| crystal | symmetry | system | theory | remark | result | measured |
|---|---|---|---|---|---|---|
| L10 NiFe | P4/mmm | - | r²SCAN | - | density of electronic states g(E) within roughly 0.4 eV on either side of the Fermi level 0.613 states/eV per atom; spin polarization near the Fermi level -58.10 %; largest atomic spin magnetic moment 2.956 μ_B | NiFe (alloy, Fm-3m): ordered moment 2.6 μB (for Fe, neutron diffuse scattering) |
| CuAu-ordered CuAlS2 | - | substitutional Co impurity at the Cu site (Co_{Cu}), substituted fraction x = 1/16 | HSE06 | doubtful: it includes the strain energy of another functional's geometry | energy of substitution 0.16 eV | - |
| LaYMg4Cd2 | P4/mmm | - | GAM | - | formation enthalpy -0.12 eV/atom | - |
| ordered LaPd2Sb1.5As0.5 | P-4m2 | neutral Pd antisite on the Sb site (Pd_{Sb}) (5-fold site), 30-atom supercell | r²SCAN | - | average outward movement of the atoms coordinating the defect site 0.122 Å; largest host-atom relaxation distance 0.231 Å | - |
| CoNiCu6 | P3m1 | - | EAM (force field) | - | elastic modulus C44 37.37 GPa; Poisson's ratio (Voigt–Reuss–Hill average) 0.328; isotropic aggregate V_P 4.878 km s⁻¹; S-wave velocity of the polycrystalline material 2.467 km s⁻¹; Debye temperature derived from elastic moduli 362.1 K | - |
| Ba2AuCuAs2 | P-6m2 | - | PBEsol | - | bulk modulus B 59 GPa | - |
| KBrF6 | R-3m | (11-20) surface, 7.7 Å film | HSE06 | - | average nearest-neighbor distance ⟨d_NN⟩ 1.952 Å; slab thickness between the outermost nuclei 6.790 Å; separation of the closest pair of atoms 1.780 Å | - |
| FePt3Ga | C2/c | (010) surface, 7.2 Å film | r²SCAN | - | E_surf 1.96 J/m^2 | - |
| Y3AuAl3Si2 | P-62m | - | PBEsol | - | formation enthalpy -0.76 eV/atom | - |
| Sr5AgZn4 | P4/mmm | - | PBEsol | - | volume 28.0 Å3/atom | - |
| ordered Sn0.25Ge0.25Si0.5O2 | P1 | - | r²SCAN | doubtful | direction-averaged hole mass m_h (harmonic mean) 4.460 m_e | - |
| Y6Co3Pd2AuC3 | C2/m | - | PET-OMat-S (machine-learned potential) | - | volume 17.9 Å3/atom | - |